Calculated properties

crystal & symmetry & case & functional & remark & result & experiment \\
\hline
Ti$_{2}$CSb & P6$_{3}$/mmc & - & RPA@r2SCAN & - & heat of formation -0.8 eV/atom & - \\
CrN$_{2}$ (chromium dinitride) & P$\bar{6}$m2 & - & vdW-DF & - & bulk modulus B 303 GPa & CrN2 (P63/mmc): bulk modulus = 286 GPa (in situ high-pressure X-ray diffraction) \\
Mg3Cu2Zn2P4 & P-3m1 & -2.4% uniaxial strain along [11-20] & DFT (PBEsol) & - & DOS near E$_{F}$ (about ±0.4 eV) 0.082 states/eV per atom; energy relative to the unstrained structure 3.982 meV atom⁻¹; uniaxial stress σ (positive in tension) -3.155 GPa & - \\
Co5Ga & Cmmm & no spin & MS0 & - & calculated band-gap energy 0.0 eV & - \\
Sn$_{2}$As$_{2}$Se$_{5}$ & P$\bar{3}$m1 & - & rev-vdW-DF2 & without LO-TO splitting & highest-frequency Γ mode without LO–TO splitting 208 cm^-1 & - \\
Mn6InGa3Al2 & Cm & - & PBEsol+SOC & - & DOS near E$_{F}$ (about ±0.4 eV) 0.563 states/eV per atom; largest local spin magnetic moment μ$_{spin}$ 2.500 Bohr magnetons; maximum on-site orbital magnetic moment (absolute value) 0.022 Bohr magnetons & - \\
NaBSe$_{2}$ & I$\bar{4}$2d & on the lattice of AgBSe2 & DFT (PBEsol) & - & stiffness matrix element C11 122.9 GPa; stiffness matrix element C12 80.07 GPa; stiffness matrix element C13 65.20 GPa; stiffness matrix element C33 69.02 GPa; stiffness matrix element C44 -3.82 GPa & - \\
Al$_{2}$Ga$_{2}$InP$_{5}$ & C222 & - & BLYP & doubtful: it includes the strain energy of another functional's geometry & ΔE relative to the I$\bar{4}$m2 configuration -3.628 meV atom⁻¹ & - \\